Calculated properties

MgRuIn (Amm2) by HSE06 → volume 16.9 Å³/atom
Ga₂P₂Se₃Te₃ (P2/m) by LDA → volume 22.6 Å³/atom
Y₄Sb₃Bi (Cmmm) by PBEsol → volume 28.9 Å³/atom
RbAgSiCl₆ (P312) by PBEsol → volume 28.7 Å³/atom
AlAg₂Cu₅ (C2/m) by EAM (force field) → volume 14.2 Å³/atom
LaSc₃As₄ (Cmmm) by r2SCAN → volume 22.9 Å³/atom
MoIr7 (P-6m2) by r2SCAN → volume 14.3 Å³/atom
D019 Ni₃In by r2SCAN+rVV10 → volume 12.5 Å³/atom
A15 Ti₃Ir, -1% [001] uniaxial strain by MACE-MPA-0 (machine-learned potential) → volume 15.3 Å³/atom [lab value: unstrained Ti3Ir (Pm-3n): volume 15.64 Å³/atom (diffraction)]
GeSe₂ (I4̄2d), -0.5% equibiaxial strain in (110) by PBEsol → volume 26.7 Å³/atom
Mo2Co (I4/mcm), -1.5% uniaxial strain along [110] by EAM (force field) → volume 14.2 Å³/atom
InAl₄PSb₄ (I4̄), at 1 GPa by r2SCAN → volume 27.9 Å³/atom